First-principles data

Task: estimate the r²SCAN result for tetragonal Pd2LaGeSi (#107).
Answer: lowest optical-branch frequency at the BZ center (negative for an imaginary mode) 76.58 cm⁻¹

Q: What does r²SCAN give for tetragonal CdLiPTe4 (#82) (-2.4% uniaxial strain along [110])?
A: The lowest optical-branch frequency at the BZ center (negative for an imaginary mode) is 27.04 cm⁻¹.

Task: estimate the PBEsol result for anticotunnite lithium oxide (-1.2% biaxial strain in the (001) plane) (remark: without LO-TO splitting).
Answer: highest optical phonon frequency at Γ 675 cm⁻¹
In experiments on unstrained Li2O (antifluorite, Fm-3m), the highest zone-centre phonon is 520 cm⁻¹ (powder, Raman spectroscopy).

Q: What does PBEsol give for orthorhombic Al2ZnMgSr (#44)?
A: The enthalpy of formation is -0.21 eV/atom.

Q: What does r²SCAN give for Li2MgGeSe4 (I-4)?
A: The calculated density is 3.627 g cm⁻³, the average distance from each atom to its closest neighbor is 2.442 Å, the a-axis lattice constant is 5.938 Å, the lattice parameter c is 11.08 Å and the average distance d_avg from Se to the 4 nearest atoms is 2.519 Å.
Experiment gives Li2MgGeSe4 (orthorhombic) a density of 3.686 g/cm³ (single crystal, 153 K, calculated from X-ray cell).

Task: estimate the HSE06 result for tetragonal Cu4Ti3 (#139) (-2% biaxial strain in the (001) plane).
Answer: electronic DOS in a window of about ±0.2 eV centered on the Fermi energy 0.304 states/eV per atom, degree of spin polarisation around E_F -3.43 %, max. atomic spin moment m_s 0.575 μB, E_strain 7.513 meV/atom and avg. in-plane stress (+ = tension) -4.400 GPa
In the lab, unstrained Cu4Ti3 (I4/mmm) shows an ordered moment of 0.17 μB (single crystal, for Ti, 5 K, single-crystal neutron diffraction).

Task: estimate the HSE06 result for trigonal Ga2Pd2CaSr (#164).
Answer: calculated band gap 0.00 eV

Q: What does HSE06+D3 give for GaCl2Br (C2/m)?
A: The cell volume per atom is 33.0 A^3/atom.

Task: estimate the r²SCAN result for Ti3IrAgIn3 (P-6) (remark: doubtful: the average over energy may be far from the value at the Fermi level itself, and can even change the other way).
Answer: electronic DOS in a window of about ±0.2 eV centered on the Fermi energy 0.725 states/eV per atom

Task: estimate the AM05 result for SrPdBi2O6 (R3).
Answer: calculated band gap 0.96 eV

Q: What does r²SCAN give for orthorhombic Sn2Ga2Mg4CaSr (#38)?
A: The electronic DOS in a window of about ±0.2 eV centered on the Fermi energy is 0.259 states/eV per atom.

Q: What does HSE06 give for Ba4SrAu2S7O (Cm)?
A: The calculated band gap is 1.08 eV.